DFT results

We ran r²SCAN+rVV10 shifted to the HSE06 gap on Rb6O2Se (space group C2/m) and found that its RI (long-wavelength limit) is 1.78, its high-frequency relative permittivity is 3.18, its n(589 nm) is 1.95, its Δn(λ → ∞) is 0.055, its refractive-index anisotropy at 589 nm is 0.137 and its photon energy hν at the 1 per micron onset of direct absorption is 1.72 eV. When La2CuIrO6 (space group C2/m) is calculated with r²SCAN+U, the absolute value of the nuclear quadrupole coupling constant of copper is 82.5 MHz and the highest nuclear quadrupole resonance frequency of copper is 41.3 MHz. We ran r2SCAN on Nb2Fe3Sn (space group P6_3/mmc) and found that its bulk modulus B_0 is 157 GPa. We ran r2SCAN on SrCuZnAl (space group R3m) and found that its absorption cross section per unit volume of a small sphere in water from 400 to 700 nm is 29 μm²/μm³ and its absorption cross section per unit volume of a small sphere in water from 700 to 1350 nm is 6.2 μm²/μm³. We ran r²SCAN+rVV10 on C11H14N2O3Pt (space group P-1) and found that its Bader partial charge averaged over N sites is -0.96 e, its Bader partial charge averaged over H sites is 0.11 e, its Bader partial charge averaged over Pt sites is 0.50 e, its Bader partial charge averaged over C sites is 0.28 e and its Bader partial charge averaged over O sites is -1.07 e. When Ta6NbRu2 (space group C2/m) is calculated with r2SCAN, the absorption cross section per unit volume of a small sphere in water from 400 to 700 nm is 11 μm²/μm³ and the absorption cross section per unit volume of a small sphere in water from 700 to 1350 nm is 3.6 μm²/μm³. When SrLa3Mg4 (space group Pmmm) is calculated with r2SCAN, the unscreened plasma energy of the conduction electrons is 2.41 eV, the unscreened plasma energy (minimum over polarisation directions) is 2.24 eV, the lowest volume plasmon energy E_p is 10.14 eV, the plasmonic FOM (−Re ε/Im ε) at 633 nm is 0.40, the solar-weighted absorptance of an optically thick sample is 40 % and the visible light transmittance of a 10 nm film is 31 %. We ran HSE06 on BaWF7 (space group P21/m) and found that its computed band gap E_g is 1.89 eV. We ran r2SCAN on CrON (space group C2/m) and found that its Weiss constant θ is -44 K. Measurements on PbV2O6 (Pnma) find a band gap of 2.6 eV. We ran HSE06 on PbV2O6 (space group Pnma) and found that its computed E_g^dir is 3.46 eV, its computed band gap including spin-orbit coupling is 3.31 eV and its computed minimum direct band gap with spin-orbit coupling is 3.41 eV. When K2AuAt (space group P2_1/m) is calculated with r²SCAN+rVV10 shifted to the HSE06 gap, the RI at 589 nm (3° from the c axis) is 2.27, the n(589 nm) nearly ⊥ bc is 2.51 and the real part of the refractive index for E ∥ b at 589 nm is 3.51. When CaZnAs2 (space group P4/nmm) is calculated with r2SCAN, the ε_1 at 633 nm is 4.0 and the imaginary part of the relative permittivity at 633 nm is 2.4. We ran r2SCAN on V4MnGa (space group P4/mmm) and found that its V_zz at the Mn nucleus is -3.19 ×10²¹ V/m², its EFG asymmetry parameter η at the Mn site is 0.00, its absolute value of the nuclear quadrupole coupling constant of manganese is 25.5 MHz, its highest nuclear quadrupole resonance frequency of manganese is 7.64 MHz, its V_zz at the Ga nucleus is -4.70 ×10²¹ V/m² and its EFG asymmetry parameter η at the Ga site is 0.00. When Co3Ni2 (space group P4/mmm) is calculated with r2SCAN, the Bader partial charge averaged over Co sites is 0.10 e and the Bader partial charge averaged over Ni sites is -0.15 e. We ran r2SCAN on Ta3V3Rh2 (space group R32) and found that its imaginary part of the interband dielectric function at 0.5 eV is 99, its imaginary part of the interband dielectric function at 0.75 eV is 79, its imaginary part of the interband dielectric function at 1 eV is 52, its imaginary part of the interband dielectric function at 1.25 eV is 50, its imaginary part of the interband dielectric function at 1.5 eV is 52 and its imaginary part of the interband dielectric function at 2 eV is 43. We ran r2SCAN on ordered Zr0.5Ti2.5Mn2 (space group P4/mmm) and found that its magnetic moment at the Zr site is 0.04 μ_B. When BaMnH9 (space group P63/mmc) is calculated with HSE06, the computed E_g^dir is 4.57 eV and the computed band gap including spin-orbit coupling is 4.32 eV. We ran r²SCAN+rVV10 on BaSrPtZn (space group R3m) and found that its DOS at E_F with SOC is 0.51 per eV per atom. When NiB12H12 (space group C2/c) is calculated with r²SCAN+rVV10, the effective electron mass at 2° to the a direction is 2.1 mₑ and the electron effective mass m_e* at 2° from the (001) normal is 37 mₑ. When LaYIrO6 (space group P-31c) is calculated with r2SCAN, the n-type DOS effective mass is 1.4 mₑ, the conduction-band effective DOS at 300 K is 4.1e+19 per cm³, the energy of the next same-spin conduction band above the lowest conduction band is 0.17 eV, the m_h is 4.2 mₑ, the hole DOS effective mass is 3.6 mₑ and the 300 K effective density of valence-band states N_V is 1.7e+20 per cm³. We ran r²SCAN+U on Cs5CaNi4F15 (space group P6_3/mmc) and found that its conduction-band effective mass is 43.00 mₑ. When Ba3La2Cr2Ti3O15 (space group Cmmm) is calculated with r²SCAN+U shifted to the HSE06 gap, the refractive index at 589 nm for light polarized along a is 2.36, the real part of the refractive index for E ∥ b at 589 nm is 2.38 and the refractive index along the c axis at 589 nm is 2.33. We ran r²SCAN+rVV10 shifted to the HSE06 gap on Cs4Pr3DyS8 (space group R-3m) and found that its refractive index for 589 nm light polarised normal to the c axis is 2.33 and its refractive index along the c axis at 589 nm is 2.23. We ran r²SCAN+rVV10 on PbS2 (space group Pnnm) and found that its n-type DOS effective mass is 1.0 mₑ, its conduction-band effective DOS at 300 K is 2.5e+19 per cm³, its gap to the next-higher conduction band is 0.00 eV, its m_h is 0.53 mₑ, its hole DOS effective mass is 0.92 mₑ and its 300 K effective density of valence-band states N_V is 2.2e+19 per cm³.